silicon ditelluride (SiTe2) [I4_1/acd], spin polarization neglected; r2SCAN+rVV10; volume 34.0 Å³/atom
YZrPd2 [Amm2]; r2SCAN; volume 20.5 Å³/atom
WAs2Te2 [P3m1]; optB86b-vdW; volume 25.7 Å³/atom
Y2Bi12PtRuO24 [R-3]; r2SCAN; volume 16.6 Å³/atom
Y2Ba3O6 [Cmce]; PBEsol; volume 18.2 Å³/atom
TaTiGeSi3 [C2]; r2SCAN; volume 14.6 Å³/atom
Nb2ScN3 [C2/m]; r2SCAN; volume 10.8 Å³/atom
Zr19VSb12N3Te [P312]; r2SCAN; volume 20.5 Å³/atom
Li2Ni2Ga3 [R3m]; r2SCAN; volume 12.5 Å³/atom
Li5W3O11(OH) [P-1]; r2SCAN; volume 13.4 Å³/atom
CaBiMgO6As [Pnma]; PBE0; volume 14.3 Å³/atom
ZnO [Immm]; r2SCAN; volume 11.2 Å³/atom [measured: ZnO (P63mc): volume = 11.80 Å³/atom (diffraction)]
Be3Se2S [Imm2]; r2SCAN+rVV10; volume 16.1 Å³/atom
Ag2RuV4Ti [P4/nmm]; PBEsol; volume 14.3 Å³/atom
rock-salt protactinium carbide; r2SCAN; volume 16.4 Å³/atom
Al7Ga8ZnAg15SrSe32 [P-4]; HSEsol; volume 24.4 Å³/atom
TiAl3-type Pd3Ta; r2SCAN; volume 15.2 Å³/atom [measured: volume = 15.01 Å³/atom (diffraction)]
Nb2SnBiS4 [P3m1]; r2SCAN+rVV10; volume 21.4 Å³/atom
LiPa3O8 [I4/mmm]; r2SCAN; volume 12.6 Å³/atom
Zn4Mg11LiTe16 [I-42m]; r2SCAN; volume 32.3 Å³/atom
ZnPt2O [Cmcm], spin polarization neglected; r2SCAN; volume 13.1 Å³/atom
VO2 [P21/c]; r2SCAN+rVV10; volume 10.9 Å³/atom [measured: volume = 9.79 Å³/atom (diffraction)]
MoTe2O7 [P2_1/c]; r2SCAN; volume 15.0 Å³/atom [measured: volume = 14.51 Å³/atom (diffraction)]
GaIn2N3 [Cmc2_1]; r2SCAN; volume 14.0 Å³/atom